Computed values

Formula & Space group & System & Theory & Remark & Result & measured \\
\hline
InAl3Bi4 intermetallic & Cm, #8 & - & AM05 & - & energy of formation 0.11 eV per atom & - \\
TiAl3-type VPd3 & - & (001) in-plane biaxial strain of +1% & MACE-MPA-0 (machine-learned potential) & - & energy relative to the unstrained cell 1.922 meV/atom; mean in-plane stress, positive in tension 2.014 GPa & - \\
SrBrCl & P4/nmm, #129 & 1/1 superlattice & vdW-DF2 & - & volume 32.8 Å³ per atom & - \\
L12 ZrAl3 & Pm-3m & - & GGA-PBEsol & - & bulk modulus 109 GPa & - \\
Ba2Zn2SnAs (barium zinc tin arsenide) & P-6m2, #187 & - & rMS-RPBEl & doubtful: it includes the strain energy of another functional's geometry & energy of formation -0.60 eV per atom & - \\
TaRhCoZn intermetallic & I-4m2, #119 & pressure: 20 GPa & GGA-PBEsol & - & lowest optical phonon at the zone centre (negative if imaginary) 168.0 cm⁻¹ & - \\
MoIrGe (molybdenum iridium germanide) & Imma, #74 & - & r²SCAN+SOC & - & density of states within about 0.2 eV of the Fermi level 0.533 states/eV per atom & - \\
Ga2AlBAs4 & I-42m, #121 & - & GGA-PBEsol & - & hole mass (harmonic mean over directions) 0.161 m_e; shear modulus (Hill average) 52.52 GPa; Young's modulus (Hill average) 130.1 GPa; elastic constant C11 135.7 GPa; elastic constant C12 57.62 GPa & - \\
NbPt3 intermetallic & P4/mmm, #123 & - & optB88-vdW & - & energy of formation -0.46 eV per atom & - \\
full-Heusler MnRh2Sb & Fm-3m, #225 & - & PBEsol+DMFT & - & largest lasting moment of a d shell in the paramagnet 3.925 μB; largest instantaneous moment of a d shell 4.019 μB & - \\
RbTaSCl4 & C2, #5 & - & r²SCAN50 & - & computed band gap 6.22 eV & - \\
CdTe (cadmium telluride) & - & - & bond-order (force field) & - & volume 34.1 Å³ per atom & volume 34.01 Å³/atom (diffraction) \\
Zn2GeSiN4 & Pm, #6 & fixed Zn2SnSiN4 cell & HSE12 & - & computed smallest direct gap 2.043 eV & - \\
SrCaSnO4 (strontium calcium tin oxide) & Pmc2_1, #26 & - & GGA-PBEsol & - & static permittivity 12.8 & - \\
4H-SiC & P63mc & -1.2% biaxial strain in the (0001) plane & PBEsol on HSE06 bands + spin-orbit coupling & doubtful & electron mobility at 300 K (in the strained plane, on average) 1231 cm²/(V s) & unstrained SiC (4H, P63mc): electron mobility 1000 cm²/(V s) (bulk mobility) \\
HfBe2 & P6/mmm & - & GGA-PBEsol & - & density of states within about 0.2 eV of the Fermi level 0.540 states/eV per atom; mean Fermi velocity 4.879 10⁵ m/s; Drude plasma energy (mean over directions) 5.209 eV; Drude plasma energy (in the basal plane) 4.753 eV; Drude plasma energy (along c) 6.019 eV; resistivity times mean free path, ρλ (mean over directions) 9.157 10⁻¹⁶ Ω m² & - \\
VHf2NbC4 (vanadium hafnium niobium carbide) & Pmmm, #47 & - & HSE12s & - & computed band gap 0.00 eV & - \\
Y4Co2Pt2BC & I4/mmm & - & GGA-PBEsol & - & density of states within about 0.4 eV of the Fermi level 0.596 states/eV per atom; highest zone-centre vibration of the computed cell 868.2 cm⁻¹ & - \\
Cd2HgSeTe2 & Cm, #8 & strained +2.25% in shear between [001] and [010] & GGA-PBEsol & without LO-TO splitting & top optical phonon 175 cm⁻¹ & - \\
SrAgO2 (strontium silver oxide) & P4/mmm, #123 & uniaxial [001] strain of +1.6% & SevenNet-l3i5 (machine-learned potential) & - & volume 15.7 Å³ per atom & - \\
Ta3Ga intermetallic & Pmmn, #59 & - & GGA-PBEsol & - & density of states within about 0.2 eV of the Fermi level 0.799 states/eV per atom & - \\
IrNi2Ag intermetallic & R-3m, #166 & - & r²SCAN & without LO-TO splitting & top optical phonon 252 cm⁻¹ & - \\
CrFeCoPb & F-43m & - & PET-OMat-S (machine-learned potential) & - & lowest optical phonon at the zone centre (negative if imaginary) 170.4 cm⁻¹ & - \\
PbSn3Te3Se & Amm2 & - & HSE & - & computed band gap 0.16 eV & - \\